Calculated properties

1. InNa7O4 (Cmmm): MACE-MPA-0 (machine-learned potential) atomic volume 18.2 Å³ per atom
2. β-N4Si3, at p = 8 GPa: PET-OMat-S (machine-learned potential) atomic volume 10.3 Å³ per atom [lab value: N4Si3 (P63/m) at ambient pressure: volume = 10.42 Å³/atom (diffraction)]
3. ordered Ba0.5Ca0.5TiO3 (P4/mmm): rigid-ion Morse (force field) atomic volume 12.1 Å³ per atom
4. Cu5W (P6_322), at p = 9 GPa: PBE atomic volume 12.2 Å³ per atom
5. Cd5PbS2Se4 (Cm), uniaxially strained by +0.75% along [010]: PBEsol atomic volume 28.5 Å³ per atom
6. FeLi3N2 (Ibam), uniaxially strained by +1.2% along [010]: PBEsol atomic volume 8.7 Å³ per atom
7. TiSnSi2O8 (Pmmn): PBE atomic volume 9.8 Å³ per atom
8. Se5Te (C2), +1.5% biaxial strain parallel to (010): PET-OMAD-S (machine-learned potential) atomic volume 25.7 Å³ per atom